DFT results

We ran GW (G₀W₀@HSE06) on MgHg4Se5 (I-4, no. 82) and found that its calculated bandgap is 0.69 eV. When MoVC2 (P6_3/mmc, no. 194) is calculated with SCAN (remark: doubtful: it includes the strain energy of another functional's geometry), the formation energy per atom is -0.21 eV atom⁻¹. We ran DFT (PBEsol) on Pb7Ge4Si (P3m1, no. 156) (on the lattice of Sn7Ge4Si) and found that its calculated bandgap is 0.00 eV. When Hf6VMoSi4 (C2/m, no. 12) is calculated with MS0 (remark: doubtful: the average over energy may be far from the value at the Fermi level itself, and can even change the other way), the DOS within ~0.4 eV of EF is 0.605 states/eV per atom. When CoPd3Ni4 (P4/mmm) is calculated with DFT (PBEsol) (remark: without LO-TO splitting), the highest Γ-point phonon frequency is 266 cm^-1. We ran GW (G₀W₀@r²SCAN) on Ag2ZnSiTe4 (I-4, no. 82) and found that its calculated direct band gap is 1.593 eV. We ran r2SCAN meta-GGA on Pd3Hg (I4/mmm, no. 139) and found that its DOS within ~0.2 eV of EF is 0.700 states/eV per atom and its Fermi-surface average of vF is 3.482 10⁵ m/s. When Cs2SnClBr5 (I4mm, no. 107) is calculated with HSE06 hybrid DFT (remark: without LO-TO splitting), the highest Γ-point phonon frequency is 277 cm^-1. When TiW2Mo2C5 (P3m1, no. 156) is calculated with DFT-LDA, the DOS within ~0.2 eV of EF is 0.475 states/eV per atom and the highest spin moment of any atom is 0.001 μB. We ran DFT (PBEsol) on HfIrRh2 (P4/mmm, no. 123) and found that its electrical resistivity at 300 K is 10.0 μΩ-cm. We ran r2SCAN meta-GGA on Al3BN2P2 (P3m1, no. 156) and found that its lattice constant a is 3.299 Å, its lattice parameter c is 11.14 Å, its density is 2.874 g/cm3 and its ⟨dNN⟩ is 1.898 Å. When Ge3Si2 (Imm2) is calculated with HISS, the calculated direct band gap is 1.139 eV. We ran r2SCAN meta-GGA on Be2Zn3Se5 (R3m, no. 160) and found that its lowest optical-branch frequency at the BZ center (negative for an imaginary mode) is 43.00 cm^-1, its average high-frequency dielectric constant is 6.002, its polarization-averaged long-wavelength refractive index is 2.450 and its birefringence n∥ − n⊥ relative to the optic axis is 0.029. We ran PET-OMat-S (machine-learned potential) on Sr4SbAs (P4/mmm, no. 123) and found that its formation energy per atom is -0.83 eV atom⁻¹. When Mg3PbSe4 (Pmmm, no. 47) is calculated with HSE06 hybrid DFT (remark: without LO-TO splitting), the highest Γ-point phonon frequency is 252 cm^-1. When CsRbGeBr4 (I4mm, no. 107) (+2% biaxial strain in the (110) plane) is calculated with HSE06 hybrid DFT, the calculated direct band gap is 1.720 eV. We ran r2SCAN meta-GGA on SrCuO2 (Cmmm) and found that its DOS within ~0.4 eV of EF is 0.183 states/eV per atom. When Cd5S2Se3 (R3m, no. 160) (-0.5% biaxial strain in the (0001) plane) is calculated with vdW-DF2, the strain energy Es is 0.458 meV per atom and the direction-averaged in-plane stress σip (positive for tension) is -0.354 GPa. As measured, CuGaI4 (I-4) at ambient pressure has a volume of 35.91 Å³/atom (diffraction). When CuGaI4 (I-4, no. 82) (at 1.5 GPa) is calculated with r²SCAN+SOC, the cell volume per atom is 33.9 Å³/atom. When TaW2Ti (Imm2, no. 44) is calculated with HSE06 hybrid DFT, the DOS within ~0.2 eV of EF is 0.699 states/eV per atom and the Fermi-surface average of vF is 4.995 10⁵ m/s. When W3Ta2Mo7 (Immm, no. 71) is calculated with SG4, the calculated bandgap is 0.00 eV. We ran HSE06 hybrid DFT on tetragonal BaO2 (I4/mmm, no. 139) (+3.6% shear strain between [001] and [110]) and found that its calculated bandgap is 3.85 eV. When CsLaO2 (R-3m) is calculated with PET-MAD-S 1.6 (machine-learned potential), the lowest optical-branch frequency at the BZ center (negative for an imaginary mode) is 52.65 cm^-1, the lattice thermal conductivity (κxx + κyy + κzz)/3 at 300 K is 5.521 W/m·K, the lattice thermal conductivity perpendicular to the c axis at 300 K is 6.146 W/m·K, the κL along the c axis at 300 K is 4.273 W/m·K and the isotropic average of the lattice thermal conductivity tensor at 300 K in the absence of isotopic disorder is 5.522 W/m·K. When Zn3Al2S5Se (R3, no. 146) is calculated with DFT-LDA, the calculated direct band gap is 2.183 eV.